Computed values

At the DFT (r2SCAN) level, BaAl4Ge2Si [P4/mmm] shows a 300 K lattice-scattering resistivity in the basal plane of 18.47 micro-ohm cm, a phonon-induced electrical resistivity in the c direction at room temperature of 122.4 micro-ohm cm, an electron-phonon coupling constant λ of 0.613 and a conduction-electron mean free path at room temperature of 8.521 nm.
According to hybrid DFT (HSE06), CoAl [P6/mmm] has a lowest zone-center optical phonon frequency (negative if imaginary) of 93.16 cm^-1.
At the hybrid DFT (HSE06) level, W2Ru [Cmmm] shows a density of states within about 0.2 eV of the Fermi energy of 0.541 states/eV per atom.
At the SevenNet-l3i5+D3(BJ) (machine-learned potential) level, Zn2SnSe4 [I-4] (remark: without LO-TO splitting) shows a highest Γ-point phonon frequency of 234 cm^-1.
According to PBEsol+DMFT, SrNiGa3 [I4mm] has a calculated band gap of 0.00 eV.
According to DFT-PBEsol, Al6P5As [C222] (at 3 GPa) has a calculated min. direct gap of 1.335 eV.
At the DFT (r2SCAN) level, MgAu2GeO4 [I-4] shows a formation enthalpy of -1.13 eV/atom.
At the DFT-PBEsol level, Ba2SnPbO6 [Fm-3m] shows an average volume per atom of 14.8 A^3/atom.
At the r2SCAN+D3(BJ) level, PtAgC4N4 [Cmcm] (on the lattice of NiAgC4N4) shows a calculated band gap of 0.00 eV.
According to DFT (r2SCAN), Ti2V3C4 [C2/m] (at 4 GPa) has a density of states within about 0.2 eV of the Fermi energy of 0.405 states/eV per atom.
At the PBE0 level, Sr2AuAs [Fm-3m] shows a calculated band gap of 1.33 eV.
According to PET-OMat-S (machine-learned potential), Mo4W5 [P-3m1] has a lowest zone-center optical phonon frequency (negative if imaginary) of 113.6 cm^-1.
At the r2SCAN+D3(BJ) level, ZnAl2Se3S [Cm] shows a calculated band gap of 2.66 eV.
At the DFT (r2SCAN) level, Ru3Ni2Al5 [P2/m] shows an average volume per atom of 12.7 A^3/atom.
According to DFT-PBEsol, V3Mo2Ru [P4/mmm] has an average volume per atom of 13.7 A^3/atom.
At the DFT-PBEsol level, orthorhombic MgSiN2 (+2.25% biaxial strain in the (100) plane, other dimensions held) (remark: without LO-TO splitting) shows a highest Γ-point phonon frequency of 902 cm^-1. In the lab, unstrained MgSiN2 (wurtzite-derived orthorhombic, Pna21) shows a highest zone-centre phonon of 1026 cm⁻¹ (powder, Raman).
According to hybrid DFT (HSE06), FeCu2Ga4 [I4/mmm] (on the lattice of FeCu2Al4) has a spin polarisation in the vicinity of the Fermi level of 0.93 % and a maximum spin magnetic moment on a single atom of 2.202 μ_B.
At the AM05 level, NbNi [P4/nmm] shows a lowest zone-center optical phonon frequency (negative if imaginary) of 164.1 cm^-1.
At the hybrid DFT (HSE06) level, AcY2Tl3Te6 [C2/m] shows an avg. distance from Ac to its 6 NNs of 3.302 Å and an avg. distance from Y to its 6 NNs of 3.115 Å.
According to MACE-MPA-0 (machine-learned potential), Lu2AgC [R-3m] has a lowest zone-center optical phonon frequency (negative if imaginary) of 68.83 cm^-1.
According to PET-OMat-S (machine-learned potential), Zr5Ta [P-62m] (remark: without LO-TO splitting) has a highest Γ-point phonon frequency of 179 cm^-1.
According to hybrid DFT (HSE06), Na2K2SSe [P4mm] has a calculated min. direct gap of 2.542 eV.
According to DFT-PBEsol, PdAuZn [Cm] (-0.75% biaxial strain in the (001) plane) has a lowest zone-center optical phonon frequency (negative if imaginary) of 74.79 cm^-1.
According to SevenNet-l3i5 (machine-learned potential), Sr2LaBiO6 [R-3] (on the lattice of Ca2LaBiO6) has a lowest zone-center optical phonon frequency (negative if imaginary) of 55.40 cm^-1.
At the DFT (r2SCAN) level, SrLiZn [P4/nmm] shows a lowest zone-center optical phonon frequency (negative if imaginary) of 66.55 cm^-1.
At the hybrid DFT (HSE06) level, Mg2AgInS4 [I-42m] shows a calculated band gap of 2.84 eV.
At the mTASK level, PtCuAsS2 [Cmc2_1] shows a density of states within about 0.4 eV of the Fermi energy of 0.144 states/eV per atom.
According to DFT (r2SCAN), orthorhombic Li2NiO2 has an average volume per atom of 9.2 A^3/atom. Measurements on it find a volume of 9.39 Å³/atom (diffraction).
At the hybrid DFT (HSE06) level, Mg2IrCuN2 [Pmmm] shows a calculated band gap of 0.00 eV.
At the DFT-PBEsol level, TaSbO5 [P4/n] shows a lowest zone-center optical phonon frequency (negative if imaginary) of 60.38 cm^-1, a mean electronic dielectric constant ε_∞ of 4.928 and a n_∞ (orientational average) of 2.220.
According to GFN1-xTB (tight binding), W [Pm-3n] (-0.75% biaxial strain in the (001) plane) has a lowest zone-center optical phonon frequency (negative if imaginary) of 43.47 cm^-1.
At the DFT-PBEsol level, TiO2 [I-4] (on the lattice of GeO2) shows a lowest zone-center optical phonon frequency (negative if imaginary) of 29.49 cm^-1.